1. Al<sub>2</sub>B<sub>4</sub>N<sub>3</sub>P<sub>3</sub> (C222), under uniaxial strain of +3% in the [100] direction: PET-OMat-S (machine-learned potential) mean atomic volume 10.5 Å³/atom
2. ordered Mg<sub>0.2</sub>Zn<sub>0.8</sub>S<sub>0.2</sub>Se<sub>0.8</sub> (I-4m2): r2SCAN+D4 mean atomic volume 22.5 Å³/atom
3. Cu<sub>8</sub>NiPt (P4/m): r2SCAN+rVV10 mean atomic volume 11.6 Å³/atom
4. Ni<sub>5</sub>Ta (P-62m), under uniaxial strain of -4.5% in the [0001] direction: EAM (force field) mean atomic volume 11.4 Å³/atom
5. LiGaS<sub>2</sub> (lithium gallium disulfide) (I-42d): PET-OMat-S+D3(BJ) (machine-learned potential) mean atomic volume 19.5 Å³/atom [measured: LiGaS2 (Pna21): volume = 19.90 Å³/atom (diffraction)]
6. MnS<sub>2</sub> (manganese disulphide) (Pa-3): DFT-HSE06 mean atomic volume 14.2 Å³/atom
7. beta-carborundum, under biaxial strain of +3% in the (111) plane: GAM mean atomic volume 10.8 Å³/atom [measured: unstrained SiC (F-43m): volume = 10.35 Å³/atom (diffraction)]
8. ordered Zn<sub>0.2</sub>Hg<sub>0.8</sub>S<sub>0.2</sub>Se<sub>0.2</sub>Te<sub>0.6</sub> (Cm): MACE-MPA-0 (machine-learned potential) mean atomic volume 31.9 Å³/atom
9. Mo<sub>2</sub>NiRh (Cmmm): SCAN mean atomic volume 13.7 Å³/atom
10. ordered Hf<sub>1.5</sub>Ti<sub>1.5</sub>MoGa<sub>2</sub> (C2/m): r2SCAN+SOC mean atomic volume 16.9 Å³/atom
11. AsIn<sub>6</sub>NP<sub>4</sub> (R3): SevenNet-l3i5+D3(BJ) (machine-learned potential) mean atomic volume 23.8 Å³/atom
12. TaO (tantalum(II) oxide) (R-3m), at 16 GPa: HISS mean atomic volume 10.3 Å³/atom [measured: TaO (Fm-3m) at ambient pressure: volume = 10.81 Å³/atom (diffraction)]
13. Cl<sub>4</sub>PbSr (P4/mmm): rSCAN mean atomic volume 28.2 Å³/atom
14. SrPdP (P-6m2): SevenNet-0 (machine-learned potential) mean atomic volume 22.3 Å³/atom
15. Al<sub>2</sub>O<sub>9</sub>Sr<sub>3</sub>Ti (P-3m1), under biaxial strain of -1% in the (0001) plane: DFT-r2SCAN mean atomic volume 11.1 Å³/atom
16. cubic barium silicide, under uniaxial strain of +1.5% in the [001] direction: PBEsol+D3 mean atomic volume 24.5 Å³/atom [measured: unstrained BaSi2 (P-3m1): volume = 25.20 Å³/atom (diffraction)]
17. KPrS<sub>2</sub> (R-3m): DFT-PBEsol mean atomic volume 26.8 Å³/atom [measured: volume = 27.77 Å³/atom (302 K, diffraction)]
18. NiSn (P6<sub>3</sub>/mmc): SCAN mean atomic volume 16.8 Å³/atom [measured: volume = 18.18 Å³/atom (diffraction)]
19. BaNiSb<sub>2</sub>V (I-4m2): DFT-PBEsol mean atomic volume 24.0 Å³/atom
20. ordered Zr<sub>4</sub>Zn<sub>0.5</sub>Cd<sub>0.5</sub>Ga (P422): r2SCAN+SOC mean atomic volume 20.8 Å³/atom
21. F<sub>3</sub>HLu<sub>4</sub>O<sub>4</sub> (Pm): DFT-r2SCAN mean atomic volume 12.3 Å³/atom
22. YGaAl2 (P4/mmm): DFT (LDA) mean atomic volume 18.2 Å³/atom
23. CrF<sub>6</sub>Zn (R-3), under uniaxial strain of +1.2% in the [0001] direction: DFT-PBEsol mean atomic volume 12.1 Å³/atom
24. IrNi<sub>2</sub>RuSi<sub>2</sub> (P4mm): DFT-r2SCAN (remark: doubtful: the cells may be in different spin or electronic states, so their differences needn't come from the stated change) mean atomic volume 12.2 Å³/atom